DFT results

dhcp Al (+3% biaxial strain in the (0001) plane, other dimensions held) was studied in DFT-PBEsol (remark: without LO-TO splitting), where its top zone-centre optical mode equals 307 cm⁻¹. hexagonal BN (P6̄m2) was studied in DFT (LDA), where its V/N equals 8.4 Å³ per atom. As measured, BN (F-43m) has a volume of 5.91 Å³/atom (diffraction). Rb2N2O3Se2S (Pm) (+0.8% biaxial strain in the (001) plane) was studied in DFT-PBEsol, where its E_strained − E_unstrained equals -0.003 meV per atom and its mean in-plane stress σ_∥ (positive = tensile) equals 0.145 GPa. tetragonal zirconium vanadium carbide ZrVC₂ (P4/mmm) (+1.5% biaxial strain in the (001) plane) was studied in PET-OMat-S (machine-learned potential), where its V/N equals 11.4 Å³ per atom. A sheet of TiSSe (on the lattice of SnSSe) was studied in rSCAN (remark: doubtful), where its CBM depth below vacuum equals 5.49 eV. Within DFT (LDA), Ti3C2Si (P63/mmc) is found to have a DOS within ~0.4 eV of E_F of 0.297 states/eV per atom. BeGeP2 (I-42d) (+1.5% uniaxial strain along [001]) was studied in DFT-PBEsol, where its V/N equals 17.5 Å³ per atom. Within DFT-PBE, monoclinic barium gold lead oxide BaAu₂PbO₄ (C2/m) (+1.5% biaxial strain in the (001) plane) is found to have an E_strained − E_unstrained of 2.777 meV per atom and a mean in-plane stress σ_∥ (positive = tensile) of 1.381 GPa. Within LDA+U+SOC, cubic ordered BaZr₀.₅Ti₀.₅O₃ (Fm3̄m) (+0.8% biaxial strain in the (110) plane) is found to have a V/N of 13.3 Å³ per atom. monoclinic intermetallic FeCo₂Ni (C2/m) was studied in MACE-MPA-0 (machine-learned potential), where its wavenumber of the lowest-lying optical phonon at the Brillouin zone centre (negative if imaginary) equals -73.80 cm⁻¹. 1T-TiTe2 (P-3m1) was studied in r²SCAN+D3(BJ) (remark: without LO-TO splitting), where its top zone-centre optical mode equals 275 cm⁻¹. Within PET-OMAD-S (machine-learned potential), CsCl-type MgAg (+3% uniaxial strain along [110], other dimensions held) is found to have a wavenumber of the lowest-lying optical phonon at the Brillouin zone centre (negative if imaginary) of 185.4 cm⁻¹. monoclinic bismuth manganese sulfide BiMnS₃ (C2/m) was studied in optB88-vdW, where its net magnetic moment μ equals 0.00 μB per atom. Within DFT (LDA), cubic zirconium cobalt phosphide ZrCoP (F4̄3m) (remark: doubtful) is found to have an electron effective mass of 2.52 m_0. Within DFT-PBEsol, CoMnO3 (R-3) (+1.6% biaxial strain in the (0001) plane) (remark: not the ground state) is found to have a net magnetic moment μ of 1.18 μB per atom. In experiments on unstrained CoMnO3 (ilmenite, R-3), the saturation moment per atom is 0.144 μB (extrapolated to 0 K and infinite field). Within DFT (LDA), trigonal Sn₃Nb₃C₄Ge₂ (P3m1) is found to have a V/N of 17.7 Å³ per atom. cubic ordered Sn₀.₁₂₅Si₀.₈₇₅ (P4̄3m) was studied in MS2, where its calculated E_gap equals 0.61 eV. Within PET-OMAD-S (machine-learned potential), rhombohedral ordered In₀.₅Ga₀.₅As (R3̄m) is found to have a V/N of 20.6 Å³ per atom. Within SevenNet-0+D3(BJ) (machine-learned potential), Li2AgH3 (C2/m) is found to have a shear modulus (VRH average) of 28.06 GPa, a VRH-averaged elastic modulus E of 74.13 GPa, a Poisson's ratio (Hill) of 0.321, an isotropic aggregate V_P of 4.984 km/s, a polycrystalline transverse sound velocity of 2.558 km/s and a θ_D from elastic constants of 425.6 K. 2H-WS₂ (at 0.5 GPa) was studied in DFT-r2SCAN, where its calculated direct gap E_g,dir equals 1.899 eV. When WS2 (P63/mmc) at ambient pressure is measured, the smallest direct gap is 2.0 eV (300 K, A exciton transition energy, exciton binding not added). Within DFT-PBE, orthorhombic magnesium copper fluoride MgCuF₄ (Cmmm) is found to have a DOS within ~0.2 eV of E_F of 0.521 states/eV per atom, an electron spin polarization in an energy window around E_F of -100 % and a largest atomic spin magnetic moment of 0.754 Bohr magnetons. orthorhombic copper cobalt tin sulfide Cu₂CoSnS₄ (Fmm2) was studied in DFT-PBEsol, where its net magnetic moment μ equals 0.00 μB per atom. Within PET-MAD-S 1.6 (machine-learned potential), YLuO3 (P-3m1) (+1% biaxial strain in the (0001) plane) is found to have an E_strained − E_unstrained of 2.561 meV per atom and a mean in-plane stress σ_∥ (positive = tensile) of 3.051 GPa. Within DFT (LDA), Hf2NbTiO8 (P-42m) (-0.75% biaxial strain in the (001) plane) is found to have a largest atomic spin magnetic moment of 0.000 Bohr magnetons. Within DFT-PBEsol, Ga6PAs2Sb3 (Pm) (+0.5% uniaxial strain along [010]) is found to have a V/N of 25.2 Å³ per atom. Within DFT (LDA), tetragonal PbTiO₃ (P4mm) (+3% biaxial strain in the (001) plane) is found to have a V/N of 12.3 Å³ per atom. Measurements on unstrained PbTiO3 (P4mm) find a volume of 12.68 Å³/atom (298 K, diffraction). Within PBE+D3(BJ), trigonal Se (P3₂21) (-4.5% uniaxial strain along [1-100]) is found to have a wavenumber of the lowest-lying optical phonon at the Brillouin zone centre (negative if imaginary) of 127.4 cm⁻¹. Cd3HgS3Se (Pm) (-1.5% uniaxial strain along [001]) was studied in SevenNet-l3i5 (machine-learned potential), where its E_strained − E_unstrained equals 0.788 meV per atom and its uniaxial tensile stress (negative in compression) equals -0.603 GPa. Within r²SCAN+rVV10, hexagonal lanthanum vanadium selenide LaVSe₄ (P6̄m2) is found to have a calculated E_gap of 0.00 eV. Within SevenNet-l3i5 (machine-learned potential), rhombohedral intermetallic PtRhCu₂ (R3m) is found to have a wavenumber of the lowest-lying optical phonon at the Brillouin zone centre (negative if imaginary) of 65.00 cm⁻¹. A sheet of Bi2Te3 (+1% biaxial strain in its plane) was studied in DFT-PBE, where its IP equals 5.48 eV. monoclinic Sb₂SSeI₂ (P2₁/m) was studied in DFT-r2SCAN, where its electron effective mass equals 0.37 m_0.